Computed values

Compound; Symmetry; System; Theory; Remark; Net magnetic moment [μB per atom]; experiment
Pt-Fe-Cu compound Pt3Fe3Cu2; Cmmm; -; DFT (PBEsol); -; 1.26; -
strontium iron tungsten oxide Sr2FeWO6; Fm-3m; alternating spin-up and spin-down (111) planes; BEEF-vdW; -; 0.00; -
Mn-Fe-Pt-Ni compound Mn2Fe3Pt2Ni; Pmm2; -; r2SCAN+rVV10; not the ground state; 2.34; -
FeCoPt; P63/mmc; at 3 GPa; r2SCAN meta-GGA; -; 1.72; -
Ni-Mn compound NiMn; P4/mmm; -; PBEsol+SOC; -; 0.00; -
Ba-Eu-Cu-Al compound BaEu2Cu6Al3; C2/m; -; r2SCAN meta-GGA; -; 1.22; -
SnVSe3Te; Pm; keeping the VPtSe3Te lattice; rev-vdW-DF2; -; 0.18; -
CoNiCu9Al; P3m1; -; HSE06 hybrid DFT; -; 0.15; -
sodium titanium chloride NaTi2Cl6; P-31m; -; PBEsol+SOC; -; 0.33; -
Pt3Co4Ni; Pm; -; r2SCAN meta-GGA; -; 1.20; -
niobium vanadium bromide NbVBr6; Fm-3m; under an applied pressure of 3 GPa; DFT (PBEsol); -; 0.23; -
Y-Co compound YCo5; P6/mmm; uniaxially strained by +1% along [11-20]; AM05; -; 1.14; unstrained YCo5 (P6/mmm): saturation moment per atom = 1.283 μB (powder, 4.24 K, magnetization in fields up to 70 kOe)
MnFe2MgN; P4/mmm; -; sX-LDA; -; 2.06; -
lanthanum vanadium oxide La5V2O12; C2/m; FM spin arrangement; r2SCAN meta-GGA; -; 0.05; -
titanium selenide Ti3Se4; C2/m; -; r2SCAN-L; doubtful; 0.03; -
Co3BSbO7; Cm; -; r2SCAN meta-GGA; -; 0.00; -
Ta-Fe-Ir-Ni compound TaFeIrNi; Pmmm; -; OFR2; -; 0.42; -
iron iridium cobalt silicide Fe4IrCoSi2; P-4m2; -; TM; -; 1.24; -
Fe-Mn-Ni compound Fe2MnNi; Fm-3m; keeping the Fe2MnPt lattice; PBEsol+SOC; -; 2.36; -
Gd3SbO3; C2/m; at 5 GPa; DFT (PBEsol); not the ground state; 3.00; -
Fe-Co-Ga compound FeCo5Ga4; P4/mmm; -; r2SCAN meta-GGA; -; 0.62; -
Co2Au2TeO6; C2/m; +1.5% (010) biaxial strain; HSE06 hybrid DFT; -; 0.55; -
Hf-Fe-Pt compound HfFe4Pt; F-43m; collinear uudd ordering; DFT-LDA; -; 0.00; -
Nd-Fe-Sn compound Nd3FeSn; Pm-3m; keeping the Sc3FeSn lattice; DFT (PBEsol); -; 1.92; -
GdPd3B; Pm-3m; -; PBEsol+SOC; -; 1.41; -
indium manganese vanadium fluoride InMnVF6; P-31c; -; PBEsol+U; -; 0.78; -
Fe2Pd3Pt2Ni; Amm2; -3% uniaxial strain along [010]; r2SCAN meta-GGA; -; 1.04; -
AgCo4; I4/m; -; r2SCAN meta-GGA; -; 1.46; -
ordered VSe1.5Te0.5; P-6m2; -; r2SCAN meta-GGA; -; 0.34; -
K2H4CoSe2O10; P-1; -; DFT (PBEsol); -; 0.16; -
U2N2Te; P-3m1; -; HSE03; -; 0.80; -
lutetium chromium oxide LuCrO4; I4_1/amd; FM spin arrangement; DFT (PBEsol); -; 0.17; -